First-principles data

| compound | symmetry | system | expt. | method | remark | result |
|---|---|---|---|---|---|---|
| NbMnCo3Cu3 | P-4m2 | - | - | GGA-PBEsol | - | largest spin moment on one atom 3.319 μB |
| MoCrNi$_{2}$ | P4/mmm, No. 123 | - | - | GGA-PBE | doubtful | density 9.012 g/cm³; mean distance to the nearest neighbour 2.520 Å; lattice constant a 2.552 Å; lattice constant c 7.509 Å; mean distance from the Cr site to its 12 nearest neighbours 2.523 Å |
| CdZn$_{6}$Se$_{3}$Te$_{4}$ | R3m, No. 160 | +3% isotropic strain within the (0001) plane | - | DFT-LDA | doubtful: the gap is so narrow that the bands may be crossed or inverted | calculated band gap 0.11 eV |
| In$_{3}$GaN$_{4}$ | P3m1, No. 156 | +2% isotropic strain within the (0001) plane | - | GGA-PBE | - | strain normal to the (0001) plane -1.295 % |
| Sn$_{2}$Ge$_{2}$SSe$_{3}$ | Pm, No. 6 | +2.4% strain along the [100] axis, no transverse cell relaxation | - | rev-vdW-DF2 | - | energy relative to the unstrained cell 1.383 meV/atom; uniaxial stress, positive in tension 0.837 GPa |
| BiSbTe$_{3}$ | R3m, No. 160 | - | - | DFT-LDA | - | bulk modulus 42 GPa |
| SiO2 | P6222 | +1.5% shear strain between [1-100] and [11-20] | unstrained SiO2 (amorphous, fused silica): band gap 9.0 eV (298 K) | r2SCAN meta-GGA | - | calculated band gap 6.24 eV |
| GeSi$_{3}$ | C2/m, No. 12 | +1.5% strain along the [100] axis, no transverse cell relaxation | - | GGA-PBE | - | energy relative to the unstrained cell 2.525 meV/atom; uniaxial stress, positive in tension 2.524 GPa |
| FeCo9 | Amm2 | at 1.5 GPa | - | GGA-PBE | - | volume 10.9 Å³ per atom |
| SrVBi$_{2}$ | I4/mmm, No. 139 | - | - | GGA-PBE | - | density of states within about 0.2 eV of the Fermi level 0.474 states/eV per atom; spin polarisation near the Fermi level 62.68 %; largest spin moment on one atom 3.089 μB |
| Ge$_{4}$SSe$_{2}$Te | Pm, No. 6 | -2% isotropic strain within the (001) plane | - | rev-vdW-DF2 | - | lattice constant a 4.374 Å; lattice constant b 3.841 Å; lattice constant c 11.21 Å; density 5.364 g/cm³; mean distance to the nearest neighbour 2.549 Å; shortest distance from Ge to its first shell of neighbours 2.407 Å |
| Pb$_{2}$Ge$_{2}$Se$_{3}$Te$_{3}$ | Cm, No. 8 | - | - | DFT-LDA | - | density of states within about 0.2 eV of the Fermi level 0.500 states/eV per atom |
| Ca3In | Fm-3m | - | - | GGA-PBEsol | - | lowest optical phonon at the zone centre (negative if imaginary) 84.78 cm⁻¹ |
| anti-Ruddlesden-Popper Ca$_{4}$Sb$_{2}$O | I4/mmm, No. 139 | lattice fixed to that of Ca$_{4}$Bi$_{2}$O | - | GGA-PBEsol | - | elastic constant C33 79.74 GPa; elastic constant C44 28.64 GPa; Poisson's ratio (Hill average) 0.209; longitudinal speed of sound in a polycrystal 4.803 km/s; transverse speed of sound in a polycrystal 2.913 km/s; elastic Debye temperature 324.6 K |
| Y$_{2}$ScAlN$_{4}$ | Pmm2, No. 25 | lattice fixed to that of Y$_{2}$GaAlN$_{4}$ | - | GGA-PBE | - | calculated smallest direct gap 1.396 eV |
| HfNbSi$_{2}$O$_{8}$ | P2, No. 3 | ε_[100] = -2.4%, uniaxial | - | GGA-PBE | - | lattice constant a 5.140 Å; lattice constant b 5.396 Å; lattice constant c 5.311 Å; density 5.758 g/cm³; mean distance to the nearest neighbour 1.840 Å; shortest distance from Hf to its first shell of neighbours 2.057 Å |
| FeB3N4 | P-6m2 | - | - | PBE+D3(BJ) | doubtful | formation energy -0.31 eV per atom |
| Hf$_{2}$TaC$_{3}$ | P$\bar{3}$m1, No. 164 | lattice fixed to that of Hf$_{2}$ZrC$_{3}$ | - | revPBE | - | density of states within about 0.2 eV of the Fermi level 0.234 states/eV per atom |
| laffittite (AgHgAsS$_{3}$) | - | -1.5% isotropic strain within the (001) plane | unstrained AgHgAsS3 (Cc): volume 21.86 Å³/atom (diffraction) | GGA-PBEsol | - | volume 21.2 Å³ per atom |
| TiSeS | P-3m1 | +0.8% uniaxial strain along [11-20] | - | PBE+D3(BJ) | - | density of states within about 0.2 eV of the Fermi level 0.273 states/eV per atom; energy relative to the unstrained cell 0.438 meV/atom; uniaxial stress, positive in tension 1.007 GPa |
| SnSi$_{4}$ | R3m, No. 160 | -0.75% isotropic strain within the (0001) plane | - | GGA-PBEsol | - | volume 22.4 Å³ per atom |
| BiFeS3 | R3m | - | - | r2SCAN meta-GGA | - | density of states within about 0.2 eV of the Fermi level 0.285 states/eV per atom; spin polarisation near the Fermi level -4.41 %; largest spin moment on one atom 2.762 μB |
| NiAlF$_{5}$ | C2/m, No. 12 | +1.6% isotropic strain within the (001) plane | - | GGA-PBEsol | doubtful | energy relative to the unstrained cell 3.970 meV/atom |
| Ge$_{2}$P$_{2}$Te | - | two-dimensional crystal, +2.4% equibiaxial in-plane strain | - | DFT-LDA | - | work function 5.14 eV |
| face-centered cubic Ta | - | - | - | GGA-PBEsol | doubtful: the cell is unstable against strain in DFT | elastic constant C11 100.9 GPa; elastic constant C12 251.7 GPa; elastic constant C44 47.80 GPa |
| W$_{2}$Se$_{3}$Te | P3m1, No. 156 | - | - | HSE06 hybrid DFT | - | calculated band gap 1.27 eV |
| 4H-SiC | P6$_{3}$mc, No. 186 | ε_[11$\bar{2}$0] = -2%, uniaxial | - | Tersoff (force field) | - | energy relative to the unstrained cell 5.883 meV/atom; uniaxial stress, positive in tension -9.087 GPa |
| RuNi$_{2}$Cu | R3m, No. 160 | - | - | r2SCAN+rVV10 | - | net magnetic moment 0.31 μB per atom |
| AgInNF | R3m, No. 160 | - | - | PBE+D3(BJ) | - | density 7.204 g/cm³; mean distance to the nearest neighbour 2.339 Å; lattice constant a 3.419 Å; lattice constant c 17.47 Å; mean distance from the Ag site to its 3 nearest neighbours 2.554 Å |
| GeSnBr4 | P4/nmm | - | - | rVV10 | without LO-TO splitting | highest zone-center phonon frequency 275 cm⁻¹ |
| Ni$_{4}$InGa | P$\bar{6}$m2, No. 187 | - | - | MS2 | doubtful | density of states within about 0.2 eV of the Fermi level 0.509 states/eV per atom |
| simple cubic Sb | - | external pressure of 1 GPa | - | GGA-PBEsol | - | density of states within about 0.2 eV of the Fermi level 0.471 states/eV per atom; mean Fermi velocity 16.28 10⁵ m/s |